Calculated properties

[SCAN] Sn3Si (P3m1), -1% biaxial strain in the (0001) plane: energy relative to the unstrained structure = 2.399 meV/atom, half-trace of the in-plane stress tensor (compression negative) = -1.239 GPa
[PET-OMat-S (machine-learned potential)] Sn3Sb2 (Pn-3m), +2% biaxial strain in the (001) plane: energy relative to the unstrained structure = 1.935 meV/atom, half-trace of the in-plane stress tensor (compression negative) = 0.303 GPa
[DFT-r2SCAN] scandium indium nitride Sc3InN4 (C2/m): calculated Eg^dir = 1.789 eV
[DFT (LDA)] praseodymium aluminum germanide PrAlGe (I41md): electronic DOS in a window of about ±0.2 eV centered on the Fermi energy = 4.045 states/eV per atom, near-EF spin polarization = 91.18 %, largest atomic spin magnetic moment = 1.958 μ_B; vs observed: ordered moment 2.29 μB (for Pr, at 1.6 K, by neutron diffraction, on a powder)